First-principles data

[GGA-PBEsol] Be2FrBO3F2 in R32, +2% biaxial strain parallel to (0001): static dielectric constant = 6
[ωB97X] Ag2Rb2SeTe in P-6m2: calculated band gap = 4.8 eV
[DD-r²SCANH] SnTlAgCl6 in P312: calculated band gap = 4.4 eV
[HSE06 hybrid DFT] SnHf3C in Pm-3m: calculated band gap = 0.0 eV
[PET-MAD-S 1.6 (machine-learned potential)] Al2InSc2N5 in R-3m, -2.4% biaxial strain parallel to (0001): energy difference ΔE with respect to the unstrained lattice = 20.90 meV/atom, mean in-plane stress (negative in compression) = -14.07 GPa
[HSE06 hybrid DFT] PdAg5 in R32: calculated band gap = 0.0 eV
[SCAN+rVV10] KLi2SeCl in I4mm: atomic volume = 22 Å³ per atom
[r²SCAN+SOC] In4AlP5 in R3m: atomic volume = 25 Å³ per atom
[OFR2] AuNb4C2S in P-6m2 (remark: doubtful: it includes the strain energy of another functional's geometry): enthalpy of formation = -0.7 eV per atom
[DFT-LDA] fluorite-type NiSi2, +2% biaxial strain parallel to (001): in-plane ρλ product = 11.87 10⁻¹⁶ Ω m², product of resistivity and electron mean free path along the c direction = 13.88 10⁻¹⁶ Ω m², energy difference ΔE with respect to the unstrained lattice = 4.826 meV/atom, mean in-plane stress (negative in compression) = 2.781 GPa
[PET-OMAD-S (machine-learned potential)] CrVO4-type TlPO4: atomic volume = 13 Å³ per atom; vs experiment: volume 12.73 Å³/atom (diffraction)
[HSE06 hybrid DFT] GeS2 in Pnnm: calculated band gap = 0.8 eV; vs experiment: GeS2 (phase not stated): band gap 3.4 eV
[r2SCAN meta-GGA] InAlGa2As3Sb in Cm: atomic volume = 26 Å³ per atom
[GGA-PBEsol] NbKS3 in R-3 (remark: doubtful): hole conductivity effective mass (directional harmonic mean) = 0.627 m0
[HSE06 hybrid DFT] Pt5Ag2 in I4/mmm: calculated band gap = 0.0 eV
[r2SCAN meta-GGA] GaInAg2S4 in I-42m (remark: without LO-TO splitting): maximum zone-center phonon frequency (no LO-TO splitting) = 342 cm-1